SevenNet-0 (machine-learned potential) run on InNO4 (P3221, no. 154), uniaxial strain ∥ [11-20]: -3%, transverse dimensions constant finished: E_strained − E_unstrained = 2.252 meV/atom, uniaxial stress σ (positive in tension) = -2.456 GPa
LDA (VWN) run on CuAu-I ordered InGaAs2 (P-4m2) finished: calculated E_gap = 0.0 eV [experiment: Ga0.5In0.5As (alloy, F-43m): band gap = 0.75 eV]
PBE run on LiBO2 (I-42d) finished: calculated E_gap = 7.4 eV [experiment: LiBO2 (P21/c): optical gap = 7.56 eV (vacuum-UV transmission cutoff)]
r2SCAN run on WV3Si2Ge2 (Pm, no. 6) finished: cell volume per atom = 14 Å³/atom